r2SCAN+rVV10+SOC run on Pb3Te5Zn2 in R3m finished: cell volume per atom = 32.6 Å^3/atom
TM run on Ti2WNi in Fm-3m, +1.5% uniaxial strain along [001] finished: cell volume per atom = 14.5 Å^3/atom
TM run on BaGaIrTi in F-43m finished: cell volume per atom = 19.0 Å^3/atom
SevenNet-l3i5 (machine-learned potential) run on SrZrF6 (strontium hexafluorozirconate) in Fm-3m finished: GH = 17.27 GPa, Young's modulus (Voigt–Reuss–Hill average) = 46.24 GPa, polycrystalline Poisson's ratio ν (Hill average) = 0.339
LDA run on TiN (titanium nitride) in P-6m2 finished: N(E) within ~0.2 eV of EF = 0.940 states/eV per atom, mean Fermi velocity ⟨vF⟩ = 2.376 10⁵ m/s, largest local magnetic moment (spin contribution) = 0.000 Bohr magnetons
HSE06 run on Sn5Te in C2/m finished: N(E) within ~0.2 eV of EF = 0.458 states/eV per atom
PBEsol run on GeP2Sn in I-42d finished: cell volume per atom = 21.6 Å^3/atom
r2SCAN run on Cd4MgS4Se in R3m, +2.4% biaxial (11-20) strain at constant perpendicular cell length (remark: doubtful) finished: ε(0) = 9.3
LDA+U run on AgCuAsO4 in I-4, +4.5% shear strain between [100] and [001] finished: largest local magnetic moment (spin contribution) = 0.577 Bohr magnetons, strain energy = 1.621 meV/atom, shear stress component = 0.906 GPa
r2SCAN run on Ag8F6S in R-3 finished: softest optical mode frequency at q = 0 (negative if unstable) = 26.80 cm^-1
PBEsol+SOC run on InZn2 in Cmcm finished: computed band-gap energy = 0.00 eV
r2SCAN run on La2MgO6Si in C2/m finished: ΔEf = -3.44 eV atom⁻¹
PET-OMat-S (machine-learned potential) run on D019 Fe3Sn (remark: without LO-TO splitting) finished: highest Γ-point phonon frequency = 268 cm^-1
PET-OMat-S (machine-learned potential) run on RbNaZn2As2 in P-3m1 finished: ΔEf = -0.43 eV atom⁻¹
r2SCAN0 run on GaInN2 in I-42d finished: computed direct gap Eg,dir = 2.380 eV [experimental value: In0.5Ga0.5N (alloy, wurtzite, P63mc): band gap 1.75 eV (film, 295 K, optical absorption)]
PBEsol run on GeO5SiZn in C2/c finished: electron effective mass m* = 0.34 m₀